Simulation summary

With DFT (PBEsol), we obtain for CdZn2HgSe4 (I-4) a longitudinal speed of sound in a polycrystal of 3.714 km/s, a transverse speed of sound in a polycrystal of 1.829 km/s and an elastic Debye temperature of 208.4 K.
With HSE06 hybrid DFT, we obtain for neutral interstitial C in scandium titanium indium carbide (ScTi₂InC) (P4/mmm) (cell size N_atoms = 30) a density of states within about 0.4 eV of the Fermi level of 0.421 states/eV per atom.
With DFT (PBEsol), we obtain for VSiSb (1 0 0) (P4/nmm) (thickness t = 8.8 Å) a net moment of 0.14 μB/atom.
With HSE06 hybrid DFT, we obtain for the (1 1 0) surface plane of cerium silicide (CeSi₂) (I4₁/amd) (thickness t = 5.7 Å) a calculated band gap of 0.00 eV. As measured, bulk CeSi2 (I41/amd) has a band gap of 0 eV (a metal, no gap).